At the r²SCAN+D3(BJ) level, monoclinic Ga<sub>3</sub>TeSe<sub>2</sub> (Cm, #8) (under biaxial strain of -1% in the (001) plane) shows a lowest optical phonon at the zone centre (negative if imaginary) of 49.81 cm⁻¹.

At the r2SCAN level, monoclinic YWN<sub>3</sub> (yttrium tungsten nitride) (Pm, #6) (under biaxial strain of -1.2% in the (001) plane) shows a longest distance from Y to its first shell of neighbours of 2.379 Å and a strain normal to the (001) plane of 0.949 %.

At the r2SCAN level, monoclinic PdPt<sub>3</sub>Ge<sub>4</sub> (palladium platinum germanide) (Pm, #6) shows a volume of 16 Å³ per atom.

At the HSE06 level, FePt4 (I4/m) shows a volume of 15 Å³ per atom.

At the HSE06 level, hexagonal molybdenum phosphide (MoP) (P-6m2, #187) shows a density of states within about 0.2 eV of the Fermi level of 0.288 states/eV per atom and a mean Fermi velocity of 7.882 10⁵ m/s.

At the PBEsol level, orthorhombic intermetallic TaWCoRu<sub>5</sub> (Immm, #71) shows a density of states within about 0.4 eV of the Fermi level of 0.974 states/eV per atom, a shear modulus (Hill average) of 156.0 GPa, a Young's modulus (Hill average) of 401.9 GPa, a highest zone-centre vibration of the computed cell of 261.9 cm⁻¹, an energy of mixing from Ta2CoRu5 and W2CoRu5 in the I4/mmm structure of -3.003 meV/atom and a Poisson's ratio (Hill average) of 0.288.

According to MEAM (force field), Ti3Pt (Pm-3n) (at 3 GPa) (remark: without LO-TO splitting) has a highest zone-center phonon of 381 cm⁻¹.

According to HSE06, tetragonal intermetallic Ti<sub>2</sub>Cu<sub>3</sub>Ga (P4/mmm, #123) has a lowest optical phonon at the zone centre (negative if imaginary) of 91.48 cm⁻¹.

At the PBEsol level, trigonal mercury selenide (HgSe) (P3<sub>2</sub>21, #154) shows a calculated smallest direct gap of 0.670 eV. When HgSe (F-43m) is measured, the band gap is 0.0 eV (zero-gap material).

According to BLYP, hexagonal intermetallic SrNi<sub>2</sub>Cu<sub>3</sub> (P6/mmm, #191) (at the lattice parameters of SrNi<sub>2</sub>Zn<sub>3</sub>) has a magnetic moment of 0.0 μB per atom.

According to r²SCAN+rVV10, trigonal ordered Ga<sub>1.5</sub>Al<sub>0.5</sub>NP (P3m1, #156) (remark: doubtful: it includes the strain energy of another functional's geometry) has a formation energy of -0.5 eV per atom.

At the GFN1-xTB (tight binding) level, trigonal ordered Sn<sub>0.25</sub>Si<sub>0.75</sub> (P3m1, #156) (under biaxial strain of +1.5% in the (0001) plane) shows a volume of 25 Å³ per atom.

At the PBEsol level, Na2HgGeSe4 (I-42m) shows an electron effective mass of 0.34 electron masses.

At the PBEsol+D3(BJ) level, CsKS (P42/mmc) shows a hole mass (harmonic mean over directions) of 1.625 m_e.

At the PBEsol level, CsCl-type iron monosilicide (under biaxial strain of -1% in the (110) plane) (remark: without LO-TO splitting) shows a highest zone-center phonon of 358 cm⁻¹. As measured, unstrained FeSi (cubic B20, P213) has a highest zone-centre phonon of 454 cm⁻¹ (single crystal, 4 K, far-infrared reflectivity).

At the r2SCAN level, monoclinic ordered Ba<sub>0.5</sub>Sr<sub>0.25</sub>Ca<sub>0.25</sub>CO<sub>3</sub> (Pm, #6) shows a static dielectric constant of 9.

At the PBEsol level, tetragonal intermetallic Ag<sub>5</sub>Al (P4/mmm, #123) (-1.5% uniaxial deformation along [100]) shows a volume of 16 Å³ per atom.

According to Stillinger-Weber (force field), monoclinic Cd<sub>3</sub>HgZn<sub>2</sub>Se<sub>6</sub> (cadmium mercury zinc selenide) (Cm, #8) has a transverse speed of sound in a polycrystal of 2.124 km/s and an elastic Debye temperature of 238.3 K.

At the TM level, trigonal Sr<sub>3</sub>Hf<sub>2</sub>PbO<sub>9</sub> (strontium hafnium lead oxide) (P-3m1, #164) shows a hole mass (harmonic mean over directions) of 1.226 m_e.

According to PET-OMat-S (machine-learned potential), ZnIrBa2O6 (Fm-3m) (+1% biaxial strain in the (001) plane) (remark: not the ground state; without LO-TO splitting) has a highest zone-center phonon of 697 cm⁻¹.

At the PET-MAD-S 1.6 (machine-learned potential) level, LuScAu2O6 (P2/m) (+4.5% biaxial strain in the (100) plane) shows a volume of 14 Å³ per atom.

According to HSE06, rhombohedral ordered Mg<sub>0.4</sub>Zn<sub>0.6</sub>S<sub>0.8</sub>Se<sub>0.2</sub> (R3m, #160) (at the lattice parameters of Mg<sub>2</sub>Cd<sub>3</sub>S<sub>4</sub>Se) has a lowest optical phonon at the zone centre (negative if imaginary) of 40.81 cm⁻¹.

At the MN15-L level, tetragonal CsLiCdS<sub>2</sub> (cesium lithium cadmium sulfide) (I-4m2, #119) shows an electron effective mass of 0.29 electron masses.

According to r2SCAN, MgCu2Ga (P4/mmm) (+3.6% shear strain between [100] and [001]) (remark: without LO-TO splitting) has a highest zone-center phonon of 313 cm⁻¹.